Calculated properties

KLaTi2O6 [Fm-3m] was studied in GGA-PBEsol, where its bulk modulus K equals 193 GPa.

NbS2 [P-3m1] was studied in rev-vdW-DF2, where its N(E) within ~0.2 eV of EF equals 0.544 states/eV per atom and its mean Fermi speed equals 4.833 10⁵ m/s.

AgAl [R-3m] (under uniaxial strain of -3% in the [1-100] direction) was studied in GGA-PBEsol, where its mean atomic volume equals 16.1 Å³/atom.

ordered Hf0.5Zr0.5O2 [Pmmn] (biaxial ε∥ = -1%, (001) plane) was studied in GGA-PBEsol, where its calculated E_gap equals 4.23 eV.

MgZnCu [Imma] was studied in LDA, where its mean atomic volume equals 14.2 Å³/atom.

Within SevenNet-0+D3(BJ) (machine-learned potential), PbLaScO4 [I4mm] is found to have a softest optical mode frequency at q = 0 (negative if unstable) of -66.18 1/cm.

Within SCAN, TaNbGe [P3m1] is found to have a mean atomic volume of 17.8 Å³/atom.

Li3Ni3TiO8 [C2/c] was studied in PBE+U, where its E_form equals -1.91 eV per atom.

geikielite (MgTiO3) was studied in r²SCAN (remark: doubtful), where its effective mass of electrons equals 3.71 m_e.

Mg2SnSiO6 [R3] was studied in PBE0@PBE, where its calculated E_gap equals 6.04 eV.

Within PET-OMAD-S+D3(BJ) (machine-learned potential), alpha-Li3N (biaxial ε∥ = -0.5%, (0001) plane) is found to have a mean atomic volume of 10.1 Å³/atom. Measurements on unstrained Li3N (P6/mmm) find a volume of 11.36 Å³/atom (diffraction).

Within HSE06@PBE, HfSnGe4Si2O16 [Cm] is found to have a calculated lowest direct bandgap of 4.027 eV.